Simulation summary

La2YLuO6 (Pm)
functional: SevenNet-0 (machine-learned potential)
frequency of the lowest Γ-point optical mode (negative values denote imaginary frequencies): 38.62 1/cm

Nb3P4Ta (C2), -1.5% (001) biaxial strain
functional: PBEsol
frequency of the lowest Γ-point optical mode (negative values denote imaginary frequencies): 143.0 1/cm

Ge3N4 (P31c)
functional: PBE
formation energy: -0.03 eV/atom
lab value: Ge3N4 (phase not stated): formation enthalpy = -15.1 kcal/mol (298 K)

CuAu-ordered GaAlN2 (P-4m2)
functional: HSE06@PBE
theoretical minimum vertical band gap: 3.941 eV

TiP (P63/mmc)
functional: AM05
average DOS within approximately ±0.4 eV of the Fermi level: 0.855 states/eV per atom
highest spin magnetic moment among all atomic sites: 0.001 Bohr magnetons

InTe (Fm-3m), 1 GPa
functional: PBEsol+D3
theoretical E_gap: 0.00 eV
lab value: InTe (tetragonal TlSe-type, I4/mcm) at ambient pressure: band gap = 0.4 eV (77 K, scanning tunnelling spectroscopy)

Ag2AuCuIn (R3m), 2 GPa
functional: PBEsol
mean atomic volume: 16.6 Å3/atom

Cl3KNa2 (Immm), [100] axis strained uniaxially by +2%
functional: HSEsol
theoretical E_gap: 6.24 eV

Ga3S2Se (C2/m), -0.8% (010) biaxial strain
functional: HSE06@PBE
theoretical minimum vertical band gap: 2.026 eV

InS (P63/mmc), on the lattice of InSe
functional: PBE+D3(BJ)
frequency of the lowest Γ-point optical mode (negative values denote imaginary frequencies): 13.82 1/cm

MoSSe (P-3m1), -1.5% biaxial strain in the (0001) plane
functional: MACE-MPA-0+D3(BJ) (machine-learned potential)
remark: without LO-TO splitting
highest optical phonon frequency at Γ: 433 1/cm
lab value: MoSSe (Janus 2H-type monolayer, P3m1): highest zone-centre phonon = 441 cm⁻¹ (monolayer, 298 K, Raman)

RuPb2TaO6 (Fm-3m), -3% biaxial strain in the (111) plane, other dimensions held
functional: PET-OMat-S (machine-learned potential)
strain energy: 30.82 meV per atom
half-trace of the in-plane stress tensor (compression negative): -13.50 GPa

GaK3Se3 (P2_1/c)
functional: PBE
cell parameter a: 8.193 Å
unit cell dimension b: 13.37 Å
c-axis length: 10.56 Å
mass density: 3.079 g/cm3
mean nearest-neighbor separation: 2.814 Å
angle between the a and c axes of the conventional cell: 127.8 deg

ZrNF (P42/mmc)
functional: SevenNet-0 (machine-learned potential)
mean atomic volume: 11.8 Å3/atom

MnSi2 (Fm-3m)
functional: revPBE
remark: doubtful: it includes the strain energy of another functional's geometry
E − E(I4/mcm): 163.8 meV per atom

K6O7Si2 (P2_1/c), +1.5% (100) biaxial strain
functional: PBE
theoretical minimum vertical band gap: 3.411 eV

Co2NiPdPt2 (C2/m), +0.5% (001) biaxial strain
functional: EAM (force field)
mean atomic volume: 12.9 Å3/atom

IrSb3 (Im-3), [111] axis strained uniaxially by +1.6%
functional: MACE-MPA-0+D3(BJ) (machine-learned potential)
mean atomic volume: 25.2 Å3/atom
lab value: unstrained IrSb3 (Im-3): volume = 24.73 Å³/atom (diffraction)

O4SiTi (C2)
functional: PBE
mean atomic volume: 21.1 Å3/atom

GeNbSiTi (Pmmm), 10 GPa
functional: WC
theoretical E_gap: 0.00 eV

SnGe6Si (P3m1), +3% uniaxial strain along [0001], other dimensions held
functional: PBEsol
strain energy: 9.053 meV per atom
applied uniaxial stress (σ > 0 for tension): 3.996 GPa

Mn3Sn (P6_3/mmc), ferromagnetically ordered
functional: LAK
net spin moment: 2.96 μB/atom

Pt2ScTi (Amm2)
functional: AM05
average DOS within approximately ±0.2 eV of the Fermi level: 0.777 states/eV per atom
average Fermi velocity: 3.186 10⁵ m/s

C2LuMn (Pnma)
functional: PBE
highest spin magnetic moment among all atomic sites: 0.000 Bohr magnetons